{"formula": "wurtzite InSb", "xc": "PET-OMat-S (machine-learned potential)", "remark": "without LO-TO splitting", "top zone-centre optical mode [cm^-1]": 163, "experiment": "InSb (zincblende, F-43m): highest zone-centre phonon 179.6 cm⁻¹ (300 K, polarized micro-Raman)"}
{"formula": "Ba2O6PbTi", "sg": "Fm-3m", "xc": "DFT (PBE)", "remark": "without LO-TO splitting", "top zone-centre optical mode [cm^-1]": 684}
{"formula": "SnTe2Zn", "sg": "R-3m", "xc": "RPBE", "remark": "without LO-TO splitting", "top zone-centre optical mode [cm^-1]": 140}
{"formula": "AlAuC2O6", "sg": "R-3", "xc": "MACE-MPA-0 (machine-learned potential)", "remark": "doubtful: it relaxed to a cell whose proportions differ from the given one's by over 8%; without LO-TO splitting", "top zone-centre optical mode [cm^-1]": 1353}